With HISS, we obtain for orthorhombic Co5Al7 (Amm2, no. 38) (shear strain of +4.5% between the [100] and [010] directions) a theoretical energy gap of 0.00 eV.
With r2SCAN, we obtain for monoclinic Sr4SbAsBr2 (P2_1/m, no. 11) a theoretical energy gap of 1.34 eV.
With DD-PBE0, we obtain for triclinic AlAu3O6 (P-1, no. 2) a theoretical energy gap of 2.02 eV.
With HSE12s, we obtain for hexagonal Al2CuAgO4 (P-6m2, no. 187) a theoretical energy gap of 2.55 eV.
With HSE06, we obtain for CdPb4Te5 (I4/mmm) a theoretical energy gap of 0.66 eV.
Calculations on trigonal LuInCr2O8 (P-3m1, no. 164) with PBEsol yield a theoretical energy gap of 1.60 eV.
Calculations on orthorhombic MgV2O5 (Cmcm, no. 63) (9 GPa) with HSE06 yield a theoretical energy gap of 3.43 eV.
Calculations on rutile-type RuO2 (biaxial ε_∥ = -2%, (001) plane) with PBEsol yield a theoretical energy gap of 0.00 eV. Experiment gives unstrained RuO2 (P42/mnm) a band gap of 0 eV (a metal, no gap).
With GW (G₀W₀@PBE), we obtain for tetragonal Ba2TiSnO6 (P4/mmm, no. 123) (+1.5% [001] uniaxial strain) a theoretical energy gap of 3.22 eV.
With HSE06, we obtain for tetragonal AgInSe2 (biaxial ε_∥ = -0.5%, (110) plane) a theoretical energy gap of 0.99 eV. Experimentally, unstrained AgInSe2 (I-42d) has a band gap of 1.18 eV.
With revPBE0, we obtain for triclinic C28H24N2O4S4 (P-1, no. 2) (2 GPa) a theoretical energy gap of 2.16 eV.
Calculations on monoclinic Cs2YbBrCl3 (C2/m, no. 12) with DD-RSH-CAM (remark: 4f levels left out) yield a theoretical energy gap of 8.04 eV.
Calculations on rhombohedral CaSiH6 (R-3, no. 148) with HSE06 yield a theoretical energy gap of 2.96 eV.
Calculations on IrCo6Ni5 (Cmmm) (+4.5% uniaxial strain along [001]) with HSE06 yield a theoretical energy gap of 0.00 eV.
Calculations on hexagonal CsVCl3 (P6_3/mmc, no. 194) (+1.5% equibiaxial strain in (0001), other strain components zero) with N12 (remark: doubtful: the run may have ended in a false, metastable or unconverged electronic or spin state) yield a theoretical energy gap of 0.00 eV.
Calculations on tetragonal CuCr2S4 (I4_1/amd, no. 141) (+2% equibiaxial strain in (001), other strain components zero) with PBEsol yield a theoretical energy gap of 0.00 eV. Experiment gives unstrained CuCr2S4 (spinel, Fd-3m) a band gap of 0 eV (metallic, no gap).
With LDA, we obtain for Sr2N (R-3m) (on the lattice of Ba2N) a theoretical energy gap of 0.00 eV.
Calculations on trigonal Ge4Sn2S3Te3 (P3m1, no. 156) with GW (G₀W₀@HSE06) yield a theoretical energy gap of 0.19 eV.
With HSE06, we obtain for Au2CuSn (P4/mmm) a theoretical energy gap of 0.00 eV.
With BEEF-vdW, we obtain for tetragonal BaSb7O9 (P4/mmm, no. 123) a theoretical energy gap of 0.00 eV.
Calculations on cubic TiAg2Al (Fm-3m, no. 225) with AM05 yield a theoretical energy gap of 0.00 eV.
Calculations on orthorhombic BeZnSnGeP4 (Ama2, no. 40) with r2SCAN yield a theoretical energy gap of 0.23 eV.
With HSE06, we obtain for cubic RuIr3 (Pm-3m, no. 221) (same cell size and shape as FeIr3) a theoretical energy gap of 0.00 eV.
With LDA, we obtain for BiSbS3 (Cc) a theoretical energy gap of 0.44 eV.
With revPBE0, we obtain for trigonal Zn7HgSe7Te (P3m1, no. 156) a theoretical energy gap of 1.87 eV.
With LDA, we obtain for stannite Cu2ZnGeSe4 (I-42m) (at 2 GPa) a theoretical energy gap of 0.00 eV. In the lab, Cu2ZnGeSe4 (tetragonal) at ambient pressure shows a band gap of 1.63 eV.
With r2SCAN, we obtain for hexagonal AlB2 (P6/mmm, no. 191) (+2% [11-20] uniaxial strain) a theoretical energy gap of 0.00 eV.
With HSE06, we obtain for orthorhombic BaGa4O7 (Pmn2_1, no. 31) a theoretical energy gap of 4.65 eV.
Calculations on tetragonal CrPt2 (I4/mmm, no. 139) with rSCAN yield a theoretical energy gap of 0.00 eV.
Calculations on monoclinic Co3Cu3Sn2 (Pm, no. 6) with PBEsol yield a theoretical energy gap of 0.00 eV.
With LDA, we obtain for La2Ir3CuZn4 (P-4m2) a theoretical energy gap of 0.00 eV.
With r2SCAN, we obtain for R-Nb2O5 (C2/m) (+1.2% uniaxial strain along [001]) a theoretical energy gap of 2.79 eV. Experiment gives unstrained Nb2O5 (Pbam) a band gap of 3.35 eV (powder, diffuse reflectance).